Simulation summary

Q: What does HSE give for CuNb3O8 (Ibam)?
A: The theoretical band gap is 1.95 eV.
Measurements on CuNb3O8 (P21/c) find a band gap of 1.3 eV (300 K).

Task: estimate the GW (G₀W₀@r2SCAN) result for InRbTe2 (I4/mcm).
Answer: theoretical band gap 2.34 eV

Task: estimate the HSE result for Be2FMg3N3 (P21/m).
Answer: theoretical band gap 3.19 eV

Task: estimate the HSE result for AgIr2S4 (C2/m).
Answer: theoretical band gap 1.51 eV

Task: estimate the HSE result for As6F46Nd2Xe5 (C2/m) (remark: 4f levels left out).
Answer: theoretical band gap 4.83 eV

Q: What does HSE give for CaN3TaZn (Cc)?
A: The theoretical band gap is 3.93 eV.

Q: What does r²SCAN give for As4FeMn5 (I222)?
A: The theoretical band gap is 0.39 eV.

Task: estimate the r2SCANh result for zircon-type BiO4V.
Answer: theoretical band gap 3.60 eV

Task: estimate the r²SCAN result for Cu12Al17 (I-43m).
Answer: theoretical band gap 0.00 eV

Task: estimate the rev-vdW-DF2 result for H2Zn (Cmce).
Answer: theoretical band gap 1.30 eV

Q: What does r2SCAN+rVV10 give for CuSe4Tl (P212121)?
A: The theoretical band gap is 0.81 eV.

Q: What does HSE give for BiCaTe4 (P-3m1)?
A: The theoretical band gap is 0.97 eV.

Task: estimate the r2SCAN+rVV10 result for In2Te3Se2 (C2/m).
Answer: theoretical band gap 0.84 eV

Q: What does r²SCAN give for CuO6W2 (R32)?
A: The theoretical band gap is 0.00 eV.

Q: What does HSE give for ordered Ga1.5Al0.5O3 (Cm)?
A: The theoretical band gap is 4.61 eV.
Measurements on Ga1.5Al0.5O3 (alloy, monoclinic beta, C2/m) find a band gap of 5.15 eV (film, XPS energy loss onset).

Q: What does HSE give for GeHf2Os4Sn (R-3m)?
A: The theoretical band gap is 0.45 eV.

Q: What does HSE give for O5V2 (Cc)?
A: The theoretical band gap is 2.96 eV.
In experiments on O5V2 (orthorhombic Pmmn), the optical gap is 2.08 eV (powder, 300 K, UV-vis diffuse reflectance).

Q: What does r²SCAN give for AgInSe4Zn2 (I-4)?
A: The theoretical band gap is 0.85 eV.

Task: estimate the TASK result for AgHg2InS4 (I-42m).
Answer: theoretical band gap 0.87 eV

Q: What does HSE06+D3 give for S8Te6W7 (P-6)?
A: The theoretical band gap is 1.33 eV.

Task: estimate the HSE result for AsAu3S3 (R3c).
Answer: theoretical band gap 2.23 eV

Q: What does r2SCAN+rVV10 give for Br3Cd2Cl3K2Te4W2 (R3)?
A: The theoretical band gap is 1.14 eV.

Q: What does G0W0 with spin-orbit coupling give for GeO6Si2 (C2)?
A: The theoretical band gap is 7.95 eV.

Task: estimate the G0W0 with spin-orbit coupling result for Cl2O6Sr (P21).
Answer: theoretical band gap 8.76 eV

Task: estimate the r2SCAN+rVV10 result for ordered CdTe0.75Se0.25 (Pmm2).
Answer: theoretical band gap 0.98 eV

Task: estimate the HSE06+D3 result for BaK2O4Ti (Pnma).
Answer: theoretical band gap 3.78 eV

Task: estimate the r²SCAN result for C3OTi4 (Pm-3m).
Answer: theoretical band gap 0.00 eV

Task: estimate the HSE result for Al2Ba3O8Th (P21/c).
Answer: theoretical band gap 5.27 eV

Q: What does DD-r2SCANH give for Al8Mg3P14Si3 (Pm)?
A: The theoretical band gap is 2.74 eV.

Task: estimate the r2SCAN+rVV10 result for SSe2 (C2).
Answer: theoretical band gap 1.45 eV

Q: What does DD-r2SCANH with spin-orbit coupling give for AlAsO4 (Cmmm)?
A: The theoretical band gap is 4.96 eV.

Task: estimate the HSE result for F2O23Si10Zn4 (P1).
Answer: theoretical band gap 5.80 eV